Calculated properties

Formula; Space group; Theory; Volume [Å³/atom]; experiment
anatase-type SnO2; -; PBE; 14.2; SnO2 (P42/mnm): volume 11.91 Å³/atom (diffraction)
InGa2Al2As5; R3m, #160; LDA; 23.3; -
ordered SnS1.5Se0.5; R-3m, #166; PBEsol; 24.0; -
LuAl3O6; Cm, #8; PBE; 11.0; -
PtIr3Ge2Si2; Pm, #6; PBEsol; 15.0; -
AlIn5P3As3; Cm, #8; PBE; 26.8; -
cubic perovskite BaTiO3; -; PET-OMAD-S (machine-learned potential); 12.6; volume 12.86 Å³/atom (diffraction)
BaCuCoAs2; I-4m2; PBE; 20.8; -
rutile-type PdF2; P4_2/mnm, #136; PBEsol; 13.5; volume 13.64 Å³/atom (diffraction)
Rh; Fm-3m; vdW-DF-C09; 13.6; volume 13.75 Å³/atom (diffraction)
TiSi2; P2_1/m, #11; PBEsol; 13.9; TiSi2 (Fddd): volume 14.14 Å³/atom (diffraction)
ordered Cs0.5K0.5Cl; P4/mmm, #123; PBE+D3(BJ); 31.9; -
Zn2PCl; P3m1, #156; LDA; 20.9; -
NbPSe; Immm, #71; PET-MAD-S 1.6 (machine-learned potential); 17.3; volume 17.15 Å³/atom (diffraction)
Pb2GeSiO8; I-4, #82; r2SCAN; 11.0; -
AlB2-type MoB2; -; PBEsol; 8.6; volume 8.14 Å³/atom (diffraction)
ordered GaSe0.75S0.25; Cm, #8; r2SCAN+D3(BJ); 23.8; -
B1 InN; -; PBEsol; 12.5; InN (P63mc): volume 15.39 Å³/atom (diffraction)
GeHfSn2Si2N8; Pm, #6; PBEsol; 13.8; -
SnZnSeTe; R3m, #160; PBE; 28.6; -
Al2GaB3P6; Cm; PET-MAD-S 1.6+D3(BJ) (machine-learned potential); 15.6; -
ordered AlP0.5Sb0.5; R3m, #160; PET-MAD-S 1.6 (machine-learned potential); 24.8; -
RhPt; P4/mmm; MACE-MPA-0 (machine-learned potential); 14.9; -
ordered CdS0.5Te0.5; R3m, #160; Stillinger-Weber (force field); 29.1; -